Calculated properties

YZn2Ga2 (space group #139), at p = 1.5 GPa by r2SCAN meta-GGA => lattice constant a 4.070 Å, lattice constant c 10.64 Å, density 6.763 g/cm³, mean distance to the nearest neighbour 2.569 Å, shortest distance from Ga to its first shell of neighbours 2.520 Å, longest distance from Ga to its first shell of neighbours 2.520 Å
SrCu2SiS4 (space group #121) by GGA-PBEsol => theoretical band gap 1.32 eV [observed: SrCu2SiS4 (trigonal): band gap = 3.04 eV]
AlB3N4 (space group #215), -1% uniaxial deformation along [110] by GFN1-xTB (tight binding) => volume 7.2 Å³ per atom
HfSn2S3Se3 (space group #146) by r2SCAN+D3(BJ) (remark: doubtful: two programs disagree under rVV10) => hole mass (harmonic mean over directions) 0.467 m_e
NbIrCuAl (space group #216) by DFT-LDA => energy of formation -0.47 eV per atom
Cu2ScAlO4 (space group #166), superlattice, 2/2 stacking by r2SCAN meta-GGA => volume 11.4 Å³ per atom
wurtzite zinc(II) selenide, (11-20) plane strained biaxially by +1% by GW (G0W0@HSE06) => theoretical smallest direct gap 2.837 eV [observed: unstrained ZnSe (wurtzite, P63mc): band gap = 2.8 eV]
Na2HgSiS4 (space group #121), -3% uniaxial deformation along [110] by HISS => theoretical band gap 2.91 eV
Ca2PtSe (space group #123) by TM => volume 25.0 Å³ per atom
Nb3In (space group Pm-3n), -0.5% biaxial strain in the (110) plane by PET-OMAD-S (machine-learned potential) => volume 18.2 Å³ per atom [observed: unstrained Nb3In (Pm-3n): volume = 18.64 Å³/atom (diffraction)]
ordered Zn0.25Hg0.75Se (space group #38) by HSE06 hybrid DFT => theoretical band gap 0.29 eV
Mg2Hg3S4Te (space group R3m) by HSE06 hybrid DFT => energy of formation -0.64 eV per atom
KTlS (space group #11) by HSE06 hybrid DFT => theoretical band gap 2.21 eV
MgBiSbF12 (space group #1) by PET-MAD-S 1.6+D3(BJ) (machine-learned potential) => shear modulus (Hill average) 19.73 GPa, Young's modulus (Hill average) 46.83 GPa, highest zone-centre vibration of the computed cell 692.0 cm⁻¹, energy of mixing from MgBi2F12 and MgSb2F12 in the P-1 structure 1.606 meV/atom, Poisson's ratio (Hill average) 0.187
RbFeF6 (space group #166), lattice fixed to that of RbRuF6 by MACE-MPA-0 (machine-learned potential) => lowest optical phonon at the zone centre (negative if imaginary) 29.26 cm⁻¹
Ge6S2Se3Te (space group #12) by PET-OMat-S (machine-learned potential) (remark: without LO-TO splitting) => top optical phonon 231 cm⁻¹
SnPb2SiO8 (space group #71) by GGA-PBEsol => energy of formation -1.45 eV per atom
HfTiGa2Sb2 (space group #74) by GGA-PBEsol => volume 19.7 Å³ per atom
AgCu5 (space group #47) by HSE06 hybrid DFT => theoretical band gap 0.00 eV
tellurium(IV) oxide (space group #43) by MGGAC => theoretical smallest direct gap 4.455 eV [observed: TeO2 (alpha-TeO2 (paratellurite), P41212): smallest direct gap = 3.79 eV (powder, diffuse reflectance spectroscopy)]
CaCd2O3 (space group P-3m1) by WC => energy of formation -1.73 eV per atom
Ti8Fe3Ni (space group #89) by GGA-PBEsol => density 5.813 g/cm³, mean distance to the nearest neighbour 2.477 Å, lattice constant a 5.779 Å, lattice constant c 5.211 Å, mean distance from the Ti site to its 4 nearest neighbours 2.498 Å
Zr3HfCN3 (space group #99) by MACE-MPA-0 (machine-learned potential) => energy of formation -1.59 eV per atom
ScHfO (space group P4/nmm) by GGA-PBEsol => bulk modulus 149 GPa